Benchmark for Mn2P (P-62m)

Volume: measured: 12.26 Å³/atom (diffraction) | calculated: PBE 11.56 Å³/atom; SevenNet-l3i5 (machine-learned potential) 11.62 Å³/atom; RPBE 12.03 Å³/atom; PW91 11.77 Å³/atom; PET-OMat-S (machine-learned potential) 11.57 Å³/atom; SevenNet-0 (machine-learned potential) 11.62 Å³/atom; PBEsol 11.12 Å³/atom
Band gap: measured: 0 eV (a metal, no gap) | calculated: LAK 0.00 eV; WC 0.00 eV; PBE 0.00 eV; r2SCAN 0.00 eV; PBEsol 0.00 eV; PW91 0.00 eV; RPBE 0.00 eV; AM05 0.00 eV; optB86b-vdW 0.00 eV
Lattice constant a: measured: 6.07 Å (C22 (Fe2P type)); 6.081 Å (Fe2P type) | calculated: PBE 6.073 Å; PBEsol 5.998 Å
Lattice constant c: measured: 3.44 Å (C22); 3.454 Å (Fe2P type); 3.46 Å (Fe2P type) | calculated: PBE 3.258 Å; PBEsol 3.215 Å
Density: measured: 6.333 g/cm³ (X-ray); 6.32 g/cm³ (Fe2P type); 6.33 g/cm³ | calculated: PBEsol 7.003 g/cm³; PBE 6.743 g/cm³